Simulation summary

With DFT-PBEsol, we obtain for Ir1 Nb2 Zn1 (space group P4/mmm) a formation energy of -0.29 eV per atom. Calculations on Ga1 In3 (space group Pm-3m) (on the lattice of In3Sn) with DFT-r2SCAN (remark: doubtful) yield an electronic density of states near the Fermi level (within about 0.2 eV) of 0.542 states/eV per atom and a mean carrier speed at the Fermi energy of 10.07 10⁵ m/s. Calculations on BaSnF4 (space group Amm2) with PBEsol+D3 yield a bulk modulus of 49 GPa. Calculations on Cd4Hg3S6Se (space group R3m) (at 1 GPa) with DFT-r2SCAN yield an atomic volume of 25.7 A^3/atom. With DFT-HSE06, we obtain for Bi2 S3 (space group R-3c) an atomic volume of 27.9 A^3/atom. Experiment gives Bi2 S3 (Pnma) a volume of 25.36 Å³/atom (diffraction). With HISS+SOC, we obtain for Ba1 N3 Re1 (space group Cmcm) (on the lattice of BaMnN3) a calculated band-gap energy of 0.00 eV. Calculations on Cd2 Mg1 S2 Se1 (space group Imm2) with DFT (LDA) yield an atomic volume of 24.4 A^3/atom. With DFT-r2SCAN, we obtain for Ge2 Sc6 Se3 Si1 (space group C2/m) an atomic volume of 20.8 A^3/atom. Calculations on WIr2Ni (space group I4/mmm) with DFT-HSE06 yield a calculated band-gap energy of 0.00 eV. Calculations on Ge1 Si1 (space group Pmma) (+4.5% biaxial strain in the (010) plane, other dimensions held) with DFT-HSE06 yield a calculated smallest direct gap of 0.972 eV. With DFT-HSE06, we obtain for Ge1 S1 Se1 Sn1 (space group R-3m) a formation energy of -0.24 eV per atom. Calculations on Li2 O1 (space group P4_2/mnm) (-3.6% biaxial strain in the (110) plane, other dimensions held) with DFT-r2SCAN yield a calculated smallest direct gap of 4.073 eV. With DFT-r2SCAN, we obtain for Hg2 S3 Te2 Zn3 (space group R3m) a D_calc of 6.178 g/cm³, an average nearest-neighbor distance of 2.452 angstrom, a lattice constant a of 4.139 angstrom, a c of 51.56 angstrom and a ⟨dNN⟩ (Hg site, 4-fold coordination) of 2.665 angstrom. Calculations on Al3PAs2 (space group P63mc) with PET-OMAD-S+D3(BJ) (machine-learned potential) yield a formation energy of -0.40 eV per atom. With PET-OMAD-S (machine-learned potential), we obtain for Al1 B1 N1 P1 (space group P3m1) (+0.75% biaxial strain in the (0001) plane) a strain energy Es of 1.574 meV/atom and an average in-plane stress (σxx + σyy)/2 (tensile > 0) of 2.901 GPa. With rVV10, we obtain for Hf3 Te2 (space group I4/mmm) (+3% uniaxial strain along [100]) an electronic density of states near the Fermi level (within about 0.2 eV) of 0.546 states/eV per atom, a strain energy Es of 6.103 meV/atom and an axial stress under uniaxial loading (tensile positive) of 2.680 GPa. With MS-B86bl, we obtain for K1 N1 O3 (space group R32) an atomic volume of 19.6 A^3/atom. In experiments on K1 N1 O3 (R3m), the volume is 15.04 Å³/atom (123 K, diffraction). With DFT (LDA), we obtain for Ge3 Sn1 Te4 (space group P3m1) an electronic density of states near the Fermi level (within about 0.2 eV) of 0.102 states/eV per atom. Calculations on Cd3 Ni2 Zr1 (space group P6/mmm) with PBEsol+DMFT yield a largest long-lived d-shell local moment in the paramagnetic state of 0.093 Bohr magnetons, a largest instantaneous d-shell magnetic moment of 0.959 Bohr magnetons and a quasi-particle mass in units of the bare band mass of 1.214. With HSE03, we obtain for B4 Ta3 (space group Immm) an electronic density of states near the Fermi level (within about 0.2 eV) of 0.240 states/eV per atom. With DFT-HSE06, we obtain for Cu2 Ir1 Mg1 (space group P4/mmm) an electronic density of states near the Fermi level (within about 0.2 eV) of 0.420 states/eV per atom and a mean carrier speed at the Fermi energy of 5.829 10⁵ m/s. Calculations on Ba4 O5 Zn1 (space group I4) with DFT-r2SCAN yield an atomic volume of 19.2 A^3/atom. Calculations on S3 Se1 Si2 (space group C2) with DFT-PBEsol yield an electron effective mass of 0.48 mₑ. With DD-RSH-CAM, we obtain for Mg3 N2 (space group R-3c) a calculated band-gap energy of 2.52 eV. In the lab, Mg3 N2 (Ia-3) shows a band gap of 2.8 eV. Calculations on Ag1 Cu1 In2 Se4 (space group I-4) (+3% shear strain between [001] and [100]) with DFT-r2SCAN (remark: without LO-TO splitting) yield a highest-frequency Γ mode without LO–TO splitting of 211 cm⁻¹. Calculations on antiperovskite Mn3ZnN with DFT-PBEsol (remark: doubtful: two programs disagree under PBEsol) yield an electronic density of states near the Fermi level (within about 0.4 eV) of 0.913 states/eV per atom and a maximum site-projected spin moment of 1.172 Bohr magnetons. In the lab, it shows an ordered moment of 1 μB (cubic, for Mn, 4.2 K, Mn II site). With TASK, we obtain for S5 Se1 Sn3 (space group Cm) (remark: doubtful) a direction-averaged hole mass mh (harmonic mean) of 0.662 mₑ. Calculations on Ca3ZnN2O (space group P4/mmm) with DFT-PBEsol yield a direction-averaged hole mass mh (harmonic mean) of 0.649 mₑ, a Hill shear modulus of 55.04 GPa, a polycrystalline Young's modulus (Hill) of 138.3 GPa, an elastic stiffness c11 of 172.1 GPa and an elastic stiffness c12 of 41.44 GPa. Calculations on Sr2Mg2CdAgSn4 (space group C222) with DFT-PBEsol yield a formation energy of -0.44 eV per atom. With HSE06+BSE, we obtain for Nb1 O4 Y1 (space group Cmmm) a ground-state direct-exciton binding energy of 0.868 eV and a real part of the complex refractive index at 589 nm with excitonic effects of 2.250. With PET-OMat-S (machine-learned potential), we obtain for HfTaSi (space group Ima2) a frequency of the lowest Γ-point optical mode (negative values denote imaginary frequencies) of 102.3 cm⁻¹. Calculations on Ca2 Cu2 Sn1 (space group Cmmm) with DFT-PBEsol yield a frequency of the lowest Γ-point optical mode (negative values denote imaginary frequencies) of 89.81 cm⁻¹.